Computed values

formula; space group; system; method; volume [A^3/atom]; experimental value
Co4HfTiSi4; Cmmm, #65; -; DFT-r2SCAN; 12.8; -
Hf3Te2; I4/mmm, #139; under uniaxial strain of +4.5% in the [100] direction; r2SCAN+rVV10; 25.1; -
PbCd3Se2Te2; Cm; -; rev-vdW-DF2; 33.9; -
TaVPt6; Cmmm, #65; (001) plane strained biaxially by +0.8%; DFT-PBEsol; 15.1; -
Ga3Al2P2Bi3; R3m, #160; -; DFT-r2SCAN; 27.0; -
Ba4Sn3O10; I4/mmm, #139; -; DFT-PBEsol; 14.9; -
WVMoCr; P4mm, #99; -; DFT-PBEsol; 13.8; -
Sr2Zn; I4/mmm, #139; -; rMS-RPBEl; 39.2; -
Ge2N2O; Cmc2_1, #36; under uniaxial strain of -1% in the [010] direction; DFT-r2SCAN; 13.7; unstrained Ge2N2O (Cmc21): volume = 13.68 Å³/atom (diffraction)
Ti4Pt4SnSi3; P-43m, #215; -; DFT-r2SCAN; 17.6; -
ScSBr; C2/m; -; rVV10; 28.0; -
LuMoO4Cl; P-1; +2% biaxial strain in the (001) plane; DFT-r2SCAN; 17.1; -